Simulation summary

Calculations on BaRu2P2 in I4/mmm with LAK yield an atomic volume of 20.7 A^3/atom.
With DFT (PBE), we obtain for PdS in P6_3mc a bulk elastic modulus of 82 GPa.
Calculations on B3 AlP (+0.8% equibiaxial strain in (110)) with GFN1-xTB (tight binding) yield an atomic volume of 21.7 A^3/atom.
With SevenNet-l3i5 (machine-learned potential), we obtain for Pd3HgCd3Sn in Pm (-2% equibiaxial strain in (100)) an atomic volume of 18.7 A^3/atom.
Calculations on Sr2MgSn2O7 in P-42_1m with SevenNet-0 (machine-learned potential) yield a formation energy from the elements of -2.20 eV atom⁻¹.
With MACE-MPA-0 (machine-learned potential), we obtain for FeSi-type RuSi (+1.5% equibiaxial strain in (110)) an atomic volume of 13.5 A^3/atom.
Calculations on LiSr3NbO6 in R-3c with SevenNet-l3i5 (machine-learned potential) yield a bulk elastic modulus of 90 GPa.
With DFT (PBE), we obtain for Ga4AlP5 in I-4m2 a hole conductivity effective mass (directional harmonic mean) of 0.230 mₑ.
Calculations on TiHfCN in R3m (+1.2% [0001] uniaxial strain) with MACE-MPA-0 (machine-learned potential) yield an atomic volume of 11.1 A^3/atom.
Calculations on Co2Si in P6_3/mmc with DFT-LDA (remark: doubtful: it includes the strain energy of another functional's geometry) yield a formation energy from the elements of -0.52 eV atom⁻¹. In experiments on Co2Si (Pnma), the formation enthalpy is -123 kJ/mol (powder, 298 K, Knudsen effusion mass spectrometry).
With DFT (PBE), we obtain for Ba4PbO5 in I4/mmm (in the Ba4CaO5 lattice) an average nearest-neighbor distance ⟨d_NN⟩ of 2.683 Å and a ⟨d_NN⟩ (Pb site, 2-fold coordination) of 2.640 Å.
With DFT (PBE), we obtain for Pt2CuAl in P4/mmm (+1% biaxial strain in the (100) plane) a calculated E_g of 0.00 eV.
Calculations on SrZrPd2Bi2 in R3m (-1% [1-100] uniaxial strain) with DFT (PBEsol) yield a lattice parameter c of 24.02 Å, a density ρ of 9.050 g/cm^3, an average nearest-neighbor distance ⟨d_NN⟩ of 2.757 Å, a shortest Pd nearest-neighbour distance of 2.609 Å, a maximum first-shell Pd–neighbour separation r_max of 3.141 Å and an average lateral strain of 0.385 %.
Calculations on Ge3Si5 in Cmm2 (P = 6 GPa) with DFT (PBE) yield a lattice parameter a of 7.709 Å, a cell parameter along the b axis of 7.720 Å, a lattice parameter c of 5.454 Å, a density ρ of 3.666 g/cm^3, an average nearest-neighbor distance ⟨d_NN⟩ of 2.347 Å and a shortest Ge nearest-neighbour distance of 2.372 Å.
Calculations on Al2PAs in R3m with SevenNet-l3i5 (machine-learned potential) yield a lowest optical-branch frequency at the BZ center (negative for an imaginary mode) of 90.13 cm^-1.
Calculations on WSe3 in Pm-3m with rev-vdW-DF2 yield an atomic volume of 30.2 A^3/atom.
With r2SCAN meta-GGA, we obtain for NaTaSO2 in P4/mmm ((110) in-plane biaxial strain of +2%, no out-of-plane cell relaxation) (remark: doubtful) a hole conductivity effective mass (directional harmonic mean) of 0.582 mₑ.
With DFT (PBEsol), we obtain for Hf3ZrO8 in I-42m (-1% [001] uniaxial strain) (remark: doubtful) a hole conductivity effective mass (directional harmonic mean) of 1.786 mₑ.
Calculations on CsCl-type PtHf with DFT (PBE) yield a DOS near E_F (about ±0.4 eV) of 0.831 states/eV per atom.
Calculations on SnPtS2Se2 in Pm with PBE+D3(BJ) yield a shortest S nearest-neighbour distance of 2.434 Å and a maximum first-shell S–neighbour separation r_max of 2.609 Å.
With DFT (PBE), we obtain for Si9Ge3N16 in P1 a bulk elastic modulus of 205 GPa.
Calculations on HgS in P63mc (-0.5% biaxial strain in the (10-10) plane) with SevenNet-l3i5+D3(BJ) (machine-learned potential) yield an E_strain of 0.232 meV per atom and a mean in-plane stress (negative in compression) of -0.285 GPa.
With optB88-vdW, we obtain for Zn2GeGa5 in P3m1 (remark: doubtful) a DOS near E_F (about ±0.2 eV) of 0.357 states/eV per atom.
Calculations on a 2D form of InI3 with DFT (PBEsol) yield a calculated E_g of 1.84 eV.